Simulation summary

Task: estimate the GGA-PBE result for the Na(i)^× defect in NaS (space group #157) (supercell size: 36 atoms).
Answer: largest shift of a host atom 0.345 Å

Q: What does revTPSS give for calcite-type InBO3?
A: The volume is 10.7 Å³/atom.
In the lab, InBO3 (R-3c) shows a volume of 10.36 Å³/atom (296 K, diffraction).

Task: estimate the r²SCAN result for Ge substituting for Si in HfVSi (space group P4/nmm) (1 in 8).
Answer: lattice constant a 3.649 Å, lattice constant c 7.156 Å, mean distance from the doped site to its 9 nearest neighbours 2.664 Å and change in volume per atom 0.432 %

Task: estimate the r²SCAN+rVV10 result for a sheet of TlGaGe2Te2 (space group R3m) (1 layer) (remark: doubtful: it includes the strain energy of another functional's geometry).
Answer: formation energy -0.09 eV/atom

Task: estimate the GGA-PBEsol result for the Te(Br) defect (13-fold site) in phosgenite-type Pb2CO3Br2 (sublattice concentration 1/8).
Answer: substitution energy 2.63 eV

Q: What does r²SCAN+D4 give for Bi4TeS3Se2 (space group P2/m) (remark: doubtful: it includes the strain energy of another functional's geometry)?
A: The energy of mixing from Bi2Te2Se and Bi2S2Se in the P2/m structure is 45.29 meV/atom.

Task: estimate the r²SCAN result for the (110) surface of Heusler VMn2Al (space group Fm-3m) (6.1 Å film) (remark: doubtful).
Answer: work function 4.94 eV

Q: What does DFT-LDA give for a (010)-oriented HfPtSi surface (space group #62) (3.9 Å slab)?
A: The work function is 4.74 eV.

Task: estimate the rev-vdW-DF2 result for an atomically thin sheet of 1T-TiSe2 (space group #164) (2-layer stack).
Answer: density of states within about 0.2 eV of the Fermi level 0.277 states/eV per atom

Task: estimate the LAK result for MgZnSSe (space group I212121) (remark: doubtful: it includes the strain energy of another functional's geometry).
Answer: formation energy -1.26 eV/atom

Task: estimate the MACE-MPA-0 (machine-learned potential) result for the P(Si) defect in diamond cubic Si (space group #227) (sublattice concentration 1/32).
Answer: substitution energy -0.03 eV

Task: estimate the GGA-PBEsol result for Sc2AlIn3N6 (space group Cm) (remark: doubtful).
Answer: mean electronic relative permittivity 6.877 and long-wavelength refractive index (mean over directions) 2.622

Task: estimate the rev-vdW-DF2 result for an atomically thin sheet of SnGeSSe (space group #11) (1L).
Answer: calculated smallest direct gap 1.260 eV

Task: estimate the GGA-PBE result for a (001)-oriented NaCl-type HfC surface (14.0 Å slab).
Answer: calculated band gap 0.00 eV

Q: What does HSE06@PBE give for the (0001) surface of Lu2O3 (space group P-3m1) (11.3 Å film)?
A: The electron affinity is 2.18 eV.
Experiment gives Lu2O3 (Ia-3) an electron affinity of 2 eV.

Q: What does GGA-PBEsol give for the V(Si)^× defect (next to 6 Hf and 2 Si) in C49 HfSi2 (space group #63) (supercell size: 30 atoms, chemical potential limit: Hf-rich)?
A: The formation energy is 0.05 eV.